Computed values

PBE+D3(BJ) run on (110)-oriented zinc blende HgSe surface [F4̄3m], 11.1-Å-thick slab finished: VBM depth below vacuum = 5.31 eV [experiment: HgSe (F-43m): ionisation energy = 5.8 eV (photoelectric threshold)]
r2SCAN meta-GGA run on (110)-oriented vacancy-ordered double perovskite Cs₂HfCl₆ surface, 10.9-Å-thick slab finished: VBM depth below vacuum = 7.49 eV
DFT-LDA run on (110)-oriented zinc blende CdTe surface [F4̄3m], 7.0-Å-thick slab finished: VBM depth below vacuum = 5.52 eV [experiment: ionisation energy = 5.78 eV ((110) face, photothreshold)]
HSE06@PBE run on GeBi₂Te₄, neutral Te-site vacancy (next to 3 Bi and 3 Ge) in a sheet, supercell of 28 atoms at an in-plane biaxial strain of +3% (remark: doubtful: the step to a band edge, which was taken from another method's bands, may not hold here) finished: VBM depth below vacuum = 4.81 eV
PBE+D3(BJ) run on ZrTe5 [Cmcm], sheet, 2 layers (remark: doubtful: the k-points may have missed a band edge, or a crossing of bands) finished: VBM depth below vacuum = 4.44 eV
GGA-PBEsol run on ordered AlSe₀.₅S₀.₅ [R3m], sheet, thickness of 3 layers (remark: doubtful) finished: VBM depth below vacuum = 5.62 eV
PBE0@PBE run on GeSb₂SeTe₃, neutral Te-site vacancy (next to 3 Ge and 3 Sb) in a sheet, 28-atom supercell (remark: doubtful) finished: VBM depth below vacuum = 6.22 eV
DFT-LDA run on (001)-oriented CaMoO₄ surface [I4₁/a], 11.1-Å-thick slab finished: VBM depth below vacuum = 7.63 eV
GGA-PBE run on (112̄0)-oriented ordered Ga₀.₅Sc₀.₅N surface [R3m], 8.3-Å-thick slab finished: VBM depth below vacuum = 4.22 eV
HSE06@PBE run on (112̄0)-oriented Al₂BAs₃ surface [P3m1], 5.7-Å-thick slab (remark: doubtful: the step to a band edge, which was taken from another method's bands, may not hold here) finished: VBM depth below vacuum = 4.96 eV
DFT-LDA run on GaInAlN3 [C2/m], (100) surface, 15.0 Å film finished: VBM depth below vacuum = 6.88 eV
DFT-LDA run on (100)-oriented tetragonal HfO₂ surface, 8.9-Å-thick slab finished: VBM depth below vacuum = 5.47 eV
PBE+D3(BJ) run on GeScSbSe₄ [R3m], sheet, thickness of 2 layers (remark: doubtful) finished: VBM depth below vacuum = 4.92 eV
HSE06 hybrid DFT run on 3R-MoS₂ [R3m], sheet, thickness of 2 layers (remark: doubtful: the step to a band edge, which was taken from another method's bands, may not hold here) finished: VBM depth below vacuum = 5.76 eV [experiment: MoS2 (2H monolayer, P63/mmc): ionisation energy = 6.02 eV (monolayer, UPS)]
PBE+D3(BJ) run on (112̄0)-oriented Ga₂AlPAs₂ surface [P3m1], 5.9-Å-thick slab finished: VBM depth below vacuum = 5.24 eV
HSE06 hybrid DFT run on (110)-oriented ordered Cd₀.₅Hg₀.₅Se surface [Pmn2₁], 11.4-Å-thick slab finished: VBM depth below vacuum = 6.03 eV